{"compound": "triclinic BiCr3O28P8Zn4", "space_group": "P1, triclinic", "method": "r2SCAN+U", "E_f [eV atom⁻¹]": -2.2}
{"compound": "CBrF3", "space_group": "P21", "method": "r2SCAN+rVV10", "E_f [eV atom⁻¹]": -1.4}
{"compound": "rhombohedral CrO6Tm3", "space_group": "R-3, rhombohedral", "method": "r2SCAN+U", "E_f [eV atom⁻¹]": -3.7}
{"compound": "cubic CGaMn3", "space_group": "Pm-3m, cubic", "method": "r2SCAN+rVV10", "E_f [eV atom⁻¹]": -0.2}
{"compound": "monoclinic Ba5In2O2", "space_group": "C2/m, monoclinic", "method": "r2SCAN+rVV10", "E_f [eV atom⁻¹]": -1.5}
{"compound": "BeSiP2", "space_group": "I-42d", "system": "no spin", "method": "r2SCAN meta-GGA", "E_f [eV atom⁻¹]": -0.5}
{"compound": "cubic Gd4Sb3", "space_group": "I-43d, cubic", "method": "r2SCAN+rVV10", "E_f [eV atom⁻¹]": -1.2, "expt.": "formation enthalpy = -811.8 kJ/mol, or -1.202 eV/atom (powder, 300 K, calorimetry)"}
{"compound": "tetragonal spinel lithium zinc niobate", "space_group": "P4_322, tetragonal", "method": "r2SCAN meta-GGA", "E_f [eV atom⁻¹]": -2.5}
{"compound": "monoclinic C4Ta2V3", "space_group": "C2/m, monoclinic", "method": "DFT-LDA", "E_f [eV atom⁻¹]": -0.6}
{"compound": "NdBiO2Cl2", "space_group": "P4/nmm", "method": "r2SCAN+rVV10", "E_f [eV atom⁻¹]": -2.5}
{"compound": "rhombohedral yttrium oxyfluoride", "space_group": "R-3m, rhombohedral", "method": "r2SCAN meta-GGA", "E_f [eV atom⁻¹]": -4.2, "expt.": "formation enthalpy = -1235 kJ/mol (powder, 298 K, oxide melt drop solution calorimetry)"}
{"compound": "rhombohedral NdSe2Tl", "space_group": "R-3m, rhombohedral", "method": "HSE06 hybrid DFT", "E_f [eV atom⁻¹]": -1.6}